Computed values

Ca2Rh3Pt in R-3m / optB88-vdW / computed energy gap 0.00 eV
orthorhombic SnCu3O4 in Fmm2 / DFT-HSE06 / computed energy gap 0.00 eV
rhombohedral MgCd4S4Te in R3m, -1.2% uniaxial strain along [0001] / optB88-vdW / computed energy gap 0.00 eV
Cr4Mg in I4/m, on the lattice of Cr4Al / HSEsol+SOC / computed energy gap 0.00 eV
TiCu5 in F-43m, +1.5% uniaxial strain along [110] / WC / computed energy gap 0.00 eV
orthorhombic Au3RuF7 in Imm2 / DFT-HSE06 / computed energy gap 0.00 eV
monoclinic Ni2AgCu2Al5 in C2/m, +1.2% biaxial strain in the (010) plane / DFT-r2SCAN / computed energy gap 0.00 eV
orthorhombic BaTiAs2 in Cmcm / HSE12 / computed energy gap 0.00 eV
rhombohedral CsInS2 in R-3m / DFT-HSE06 / computed energy gap 2.88 eV
TiSeO5 in C2/c, on the lattice of MnSeO5 / DFT-HSE06 / computed energy gap 3.72 eV
orthorhombic Fe2PtCo3Ir2 in Pmmm, on the lattice of Fe2PtPd3Ir2 / mTASK / computed energy gap 0.00 eV
tetragonal CaTiPb2O6 in P4mm, +1.5% biaxial strain in the (001) plane / DFT-HSE06 / computed energy gap 1.70 eV
tetragonal SrAuAl2Ge in I4mm / LAK / computed energy gap 0.00 eV
orthorhombic Ca4BiTe2Br in Cmme / r2SCANh / computed energy gap 1.15 eV
1T-titanium(IV) sulfide, +1% uniaxial strain along [0001] / HSE06+D3(BJ) / computed energy gap 0.58 eV [measured: TiS2 (P-3m1): band gap = 0.3 eV (give or take 0.1, an indirect gap, at an unstated temperature, by angle-resolved photoemission, on a nearly stoichiometric sample)]
HfZrO4 in Cmmm, +2.25% shear strain between [100] and [001] / DFT-HSE06 / computed energy gap 5.32 eV
tetragonal Mg4Sc6HfZr in I4/mmm, +2% biaxial strain in the (001) plane, other dimensions held / DFT-HSE06 / computed energy gap 0.00 eV
triclinic C18H10Cl2O2Se2 in P-1, at 4 GPa / rVV10 / computed energy gap 0.87 eV
TlMgSbBr6 in P312 / DFT-HSE06 / computed energy gap 3.40 eV
NbV2Sn in Ama2 / r2SCAN+D3(BJ) / computed energy gap 0.00 eV
Ni3Sn4 in C2/m, -1.2% uniaxial strain along [100] / DFT-r2SCAN / computed energy gap 0.00 eV [measured: unstrained Ni3Sn4 (C2/m): band gap = 0 eV (metallic, no gap)]
trigonal CoMn in P3m1 / DFT (LDA) / computed energy gap 0.00 eV
TaWIrPt5 in Amm2, on the lattice of TaWIrCo5 / SG4 / computed energy gap 0.00 eV
cubic TaCoSi in F-43m / WC / computed energy gap 1.24 eV
cubic perovskite BZO, -1% biaxial strain in the (110) plane / DFT-PBEsol / computed energy gap 3.13 eV [measured: unstrained BaZrO3 (cubic perovskite, Pm-3m): band gap = 5.33 eV]
tetragonal Ba2TlNbO6 in I4/m / DFT-HSE06 / computed energy gap 3.64 eV
LaVSe4 in I41/a / GW (G0W0 from r2SCAN) / computed energy gap 1.38 eV
Ag4CuAl3 in P2/m / DFT-HSE06 / computed energy gap 0.00 eV
monoclinic In6NPAs4 in Pm / DFT-r2SCAN / computed energy gap 0.00 eV
Ni6Cu2Sn4BiSb in P1 / DFT-HSE06 / computed energy gap 0.00 eV
Co3PtCu in R3m, at 2.5 GPa / TM / computed energy gap 0.00 eV
tetragonal Mg3BN3 (magnesium boron nitride) in P4/mmm, +1% uniaxial strain along [001] / HSE12s / computed energy gap 1.48 eV